compound  symmetry  case  theory  remark  result  experiment
Co5Cu3 intermetallic  P-6m2  on the lattice of Co5Pd3  PBE  -  average distance from each atom to its closest neighbor 2.560 Å; mean distance d_avg of the 12 nearest atoms from the Cu site 2.662 Å  -
BaSnF6 (barium tin fluoride)  R-3  +1.5% biaxial strain in the (0001) plane, other dimensions held  PBE  -  calculated E_gap 4.91 eV  -
CdTe (cadmium telluride)  -  +2.4% biaxial strain in the (001) plane  PBE+D3(BJ)  without LO-TO splitting  highest-frequency Γ mode without LO–TO splitting 144 cm-1  unstrained CdTe (F-43m): highest zone-centre phonon = 141 cm⁻¹ (Raman scattering)
Zr3NbC4  R-3m  +2.4% uniaxial strain along [1-100]  PBE  -  density of electronic states g(E) within roughly 0.2 eV on either side of the Fermi level 0.274 states/eV per atom; strain energy Es 8.807 meV atom⁻¹; uniaxial stress σ (positive in tension) 9.447 GPa  -